Calculated properties

Task: estimate the HISS result for a (100) slab of BaMgAu2Zn (space group I-4m2, #119) (4.3 Å film).
Answer: calculated band gap 0.00 eV

Q: What does DFT-LDA give for La incorporated on the W sublattice in WAl5 (space group P6322, #182) (1 in 8)?
A: The DOS within ~0.4 eV of E_F is 0.310 states/eV per atom.

Task: estimate the r2SCAN meta-GGA result for a (110) slab of Ni3InAl2 (space group P4/mmm, #123) (8.3 Å film).
Answer: work function 4.67 eV

Task: estimate the MACE-MPA-0 (machine-learned potential) result for Pt4PdNi5 (space group P4/mmm, #123).
Answer: Hill shear modulus 83.29 GPa, Hill Young's modulus E_H 221.2 GPa, C11 333.2 GPa, C12 134.8 GPa, C13 180.4 GPa and C33 268.4 GPa

Task: estimate the DFT (PBEsol) result for W incorporated on the Al sublattice in Heusler TaCo2Al (1 in 8).
Answer: DOS within ~0.4 eV of E_F 0.609 states/eV per atom, spin polarisation in the vicinity of the Fermi level -6.04 %, total spin magnetic moment of the cell 18.35 Bohr magnetons and highest spin moment of any atom 1.197 Bohr magnetons

Q: What does optB88-vdW give for a (010) slab of Pd2B (space group Pnnm, #58) (12.7 Å film)?
A: The work function is 4.62 eV.

Task: estimate the rMS-RPBEl result for L12 Pd3Ag (remark: doubtful).
Answer: Fermi velocity averaged over the Fermi surface 3.162 10⁵ m/s

Task: estimate the DFT (PBEsol) result for a (100) slab of BaSn2Ge2 (space group I4/mmm, #139) (4.9 Å film).
Answer: work function 3.66 eV

When bulk AgInSe2 (I-42d) is measured, the band gap is 1.19 eV (optical transmission edge).
Q: What does HSEsol give for the (010) surface of AgInSe2 (space group Pna21) (8.5 Å film)?
A: The calculated E_g (direct) is 1.873 eV.

Task: estimate the HSE06 hybrid DFT result for In incorporated on the Au sublattice in BaMg2AuSi (space group I4mm, #107) (1 in 5).
Answer: DOS within ~0.4 eV of E_F 0.330 states/eV per atom

Task: estimate the WC result for a neutral Y vacancy defect in Y2AgSn (space group P4/mmm, #123) (32-atom cell, from the pure elements) (remark: doubtful: it includes the strain energy of another functional's geometry).
Answer: E_f 2.02 eV

Task: estimate the r2SCAN meta-GGA result for neutral antisite Al on the Co sublattice in IrCo2Al3 (space group P4/mmm, #123) (24-atom cell).
Answer: DOS within ~0.4 eV of E_F 0.265 states/eV per atom, spin polarisation in the vicinity of the Fermi level 23.94 %, total spin magnetic moment of the cell 3.986 Bohr magnetons and highest spin moment of any atom 0.895 Bohr magnetons

Q: What does DFT (PBEsol) give for SrCa5Se6 (space group C2/m, #12)?
A: The enthalpy of formation is -2.05 eV per atom.

Q: What does MS-PBEl give for a neutral Al vacancy defect (next to 6 Al, 2 Ru and 4 W) in W2RuCuAl4 (space group Pmm2, #25) (32-atom cell, from the pure elements) (remark: doubtful: it includes the strain energy of another functional's geometry)?
A: The E_f is 2.57 eV.

Task: estimate the r2SCAN meta-GGA result for In incorporated on the Sn sublattice (site 6 of 7) in Sn7GeSi6 (space group R3m, #160) (1 in 21).
Answer: DOS within ~0.4 eV of E_F 0.116 states/eV per atom

Task: estimate the vdW-DF result for a (100) slab of Au3In4Sn2 (space group I-4m2, #119) (4.6 Å film).
Answer: work function 3.99 eV

Task: estimate the HSE03 result for a (110) slab of Mg3La4Co2 (space group P2/m, #10) (6.6 Å film).
Answer: DOS within ~0.2 eV of E_F 0.793 states/eV per atom

Task: estimate the r2SCAN meta-GGA result for YNb3Fe8 (space group P3m1, #156).
Answer: unit cell dimension a 4.964 angstrom and unit-cell edge length c 8.127 angstrom

Q: What does HSE06+D3(BJ) give for an atomically thin sheet of NiNb2S4Se2 (space group C2/m, #12) (1 layer) (remark: doubtful: it includes the strain energy of another functional's geometry)?
A: The enthalpy of formation is -0.83 eV per atom.

Q: What does MACE-MPA-0 (machine-learned potential) give for MgGa2SiAs4 (space group I-42m, #121)?
A: The V/N is 23.9 Å3/atom.

Q: What does r2SCAN+rVV10 give for a sheet of HfSnPtSe6 (space group R3) (3 layers)?
A: The calculated band gap is 1.12 eV.

Q: What does MACE-MPA-0 (machine-learned potential) give for La3YSc2O6 (space group C2/m, #12)?
A: The V/N is 20.3 Å3/atom.

Q: What does DFT-LDA give for a (11-20) slab of Ca2MgO3 (space group P-3m1, #164) (9.7 Å film) (remark: doubtful: it includes the strain energy of another functional's geometry)?
A: The surface energy per unit area is 1.86 J/m².

Q: What does r2SCAN+SOC give for the (11-20) surface of TiZnGa (space group P-6m2) (4.2 Å film)?
A: The DOS within ~0.2 eV of E_F is 1.179 states/eV per atom.